Ru2TiO7 (space group P42/mnm, no. 136) / r²SCAN+rVV10 / cell volume per atom 10.9 Å³/atom
SrSbS2F (space group Pnma, no. 62) / HSE06+D3 / cell volume per atom 20.7 Å³/atom
AlCdMgLiTe4 (space group I-4, no. 82) / r²SCAN+rVV10 / cell volume per atom 31.6 Å³/atom
Mo6NiTe8 (space group P-1, no. 2) / DFT (r2SCAN) / cell volume per atom 24.2 Å³/atom
Fe4GeSi3 (space group R3, no. 146) / DFT (r2SCAN) / cell volume per atom 11.4 Å³/atom
MoMn4C2 (space group Cmcm) / DFT (r2SCAN) / cell volume per atom 12.1 Å³/atom
MoCoNiS4 (space group I-4, no. 82) / r²SCAN+rVV10 / cell volume per atom 15.7 Å³/atom
Ta2AlCaO6 (space group Pmmm, no. 47) / r²SCANh / cell volume per atom 11.3 Å³/atom
Cu9Ni3Mn4 (space group P4/mmm, no. 123) / DFT (r2SCAN) / cell volume per atom 11.9 Å³/atom
HfFeSi3 (space group Immm) / DFT (r2SCAN) / cell volume per atom 14.2 Å³/atom
BiTi2O6 (space group C2/c) / r²SCAN+rVV10 / cell volume per atom 11.7 Å³/atom
BiGaO3 (space group R3c) / DFT (r2SCAN) / cell volume per atom 12.1 Å³/atom
BaLa2O4 (space group P2/m) / DFT (r2SCAN) / cell volume per atom 21.2 Å³/atom
Al2MgSbAsSe4 (space group P3m1, no. 156) / vdW-DF3-opt2 / cell volume per atom 25.6 Å³/atom
NiW3 (space group P-1, no. 2) / DFT (r2SCAN) / cell volume per atom 14.5 Å³/atom
Zn2RuLa (space group Cmcm, no. 63) / r²SCAN+rVV10 / cell volume per atom 19.3 Å³/atom
PdFeF4 (space group P-3, no. 147) / r²SCAN+U / cell volume per atom 14.5 Å³/atom
Ni9Hf2Ge (space group P4/mmm, no. 123) / DFT (r2SCAN) / cell volume per atom 12.1 Å³/atom
Al2MgSe4 (space group P-42m, no. 111) / r²SCAN+rVV10 / cell volume per atom 26.4 Å³/atom
Pd3CoMoP5 (space group P21, no. 4) / r²SCAN+rVV10 / cell volume per atom 14.3 Å³/atom
Ru2P2Se (space group Pnma, no. 62) / r²SCAN+rVV10 / cell volume per atom 15.3 Å³/atom
VNb9O25 (space group P4/n, no. 85) / r²SCAN+rVV10 / cell volume per atom 13.5 Å³/atom
Sb4As2Te3 (space group P-3m1) / r²SCAN+rVV10 / cell volume per atom 28.8 Å³/atom
Ta8Mn7In5 (space group Pmmm) / DFT (r2SCAN) / cell volume per atom 17.1 Å³/atom
SnAsS (space group P-3m1, no. 164) / r²SCAN+rVV10 / cell volume per atom 24.4 Å³/atom
Co3WB2 (space group R-3m, no. 166) / DFT (r2SCAN) / cell volume per atom 9.3 Å³/atom
VBiO4 (space group Ama2, no. 40) / DFT (r2SCAN) / cell volume per atom 17.9 Å³/atom; vs experiment: VBiO4 (Pbcn): volume 13.44 Å³/atom (diffraction)
Al2AuCr (space group Pm, no. 6) / DFT (r2SCAN) / cell volume per atom 15.5 Å³/atom
CuRhSrGe2 (space group I-4m2, no. 119) / r²SCAN+rVV10 / cell volume per atom 18.7 Å³/atom
OsZrPa (space group I4mm, no. 107) / DFT (r2SCAN) / cell volume per atom 20.7 Å³/atom
Sn2BaAsN (space group P21/c, no. 14) / DFT (r2SCAN) / cell volume per atom 26.3 Å³/atom
ScFeGeSe5 (space group P21/m, no. 11) / r²SCAN+rVV10 / cell volume per atom 25.4 Å³/atom